Computed values

At the MACE-MPA-0 (machine-learned potential) level, Sr2ZrRuO6 (I4/m) (+1% uniaxial deformation along [001]) shows an average volume per atom of 14 Å^3/atom.
According to PBEsol, Au (Fm-3m) has an average volume per atom of 17 Å^3/atom. In experiments on Au (Fm-3m), the volume is 16.88 Å³/atom (293 K, diffraction).
At the PBEsol level, Mn3HgS3Se (Pm) shows an average volume per atom of 23 Å^3/atom.
At the PET-OMat-S (machine-learned potential) level, CdZn2O3 (Immm) shows an average volume per atom of 11 Å^3/atom.
According to PBEsol, tetragonal PbTiO3 (P4mm) ((100) plane strained biaxially by -0.75%) has an average volume per atom of 13 Å^3/atom. As measured, unstrained PbTiO3 (P4mm) has a volume of 12.68 Å³/atom (298 K, diffraction).
At the MACE-MPA-0 (machine-learned potential) level, Pb2HfNbO6 (P4/mmm) (+1% uniaxial deformation along [001]) shows an average volume per atom of 14 Å^3/atom.
At the r2SCAN level, HgZnS2 (P63mc) shows an average volume per atom of 23 Å^3/atom.
According to PBE, K2PtBr4 (P4/mmm) ((001) plane strained biaxially by +1.6%) has an average volume per atom of 37 Å^3/atom.
At the PBE+D3(BJ) level, PbCdSeTe (R3m) (remark: doubtful) shows an average volume per atom of 35 Å^3/atom.
At the SCAN level, CoNiCu (I4mm) shows an average volume per atom of 11 Å^3/atom.
At the PBE level, BaFeO3 (Pm-3m) (NSP calculation) shows an average volume per atom of 12 Å^3/atom. When BaFeO3 (R3m) is measured, the volume is 13.08 Å³/atom (293 K, diffraction).
According to PBEsol, Ag2In2SeTe3 (C2) (-2.4% biaxial strain in the (001) plane) has an average volume per atom of 31 Å^3/atom.
According to PBEsol, LuOF (R-3m) has an average volume per atom of 12 Å^3/atom.
At the r2SCAN+D4 level, AgMg2GaSe4 (Pmn21) ((010) plane strained biaxially by +2.4%) shows an average volume per atom of 26 Å^3/atom.
According to PBEsol, SnSi3O8 (P3) (+1.5% biaxial strain in the (0001) plane) has an average volume per atom of 18 Å^3/atom.
At the PBEsol level, HfNbN2 (Pmmn) shows an average volume per atom of 11 Å^3/atom.